Computed values

formula & space group & case & theory & result & expt. \\
\hline
monoclinic CoIn$_2$Ag$_3$O$_6$ & C2/m & - & HSE03 & calculated VBM–CBM gap 1.94 eV & - \\
wurtzite BeO & P63mc & +3.38% shear strain between [0001] and [11-20] & DFT-PBE & strain energy E$_s$ 4.341 meV/atom; shear stress σ$_s$ 4.723 GPa & - \\
monoclinic Ga$_4$InYN$_6$ & Cm & +1.2% biaxial strain in the (010) plane & DFT-PBE & longest Y bond length in the first coordination shell 2.331 Å; relative change in the (010) interplanar spacing -0.955 % & - \\
cubic silver monoiodide (AgI) & F-43m & +1.5% biaxial strain in the (001) plane & PET-OMAD-S (machine-learned potential) & volume 33.9 Å³/atom & unstrained AgI (F-43m): volume = 34.31 Å³/atom (diffraction) \\